Sc2PbS4 (Pnma), +3% uniaxial strain along [001]; PBE; distance from Sc to its farthest first-shell neighbor 2.676 Å; mean lateral strain ε_lat -0.930 %
Co1 Fe1 Ga1 Mn1 (No. 216); r2SCAN; computed VBM–CBM gap 0.0 eV
Mg1 Mn1 Te2 (No. 156); PET-OMat-S+D3(BJ) (machine-learned potential) (remark: not the ground state); C44 7.76 GPa
TaVO5 (Pmn21); SevenNet-0 (machine-learned potential); volume per atom 13 Å³/atom; vs measured: TaVO5 (Pnma): volume 16.19 Å³/atom (diffraction)